C6H16N2O6P2Pb (C2/c): calculated and measured properties

Volume. Calculations give 9.05 Å³/atom with r²SCAN+rVV10. Experiment gives 9.24 Å³/atom (100 K, diffraction).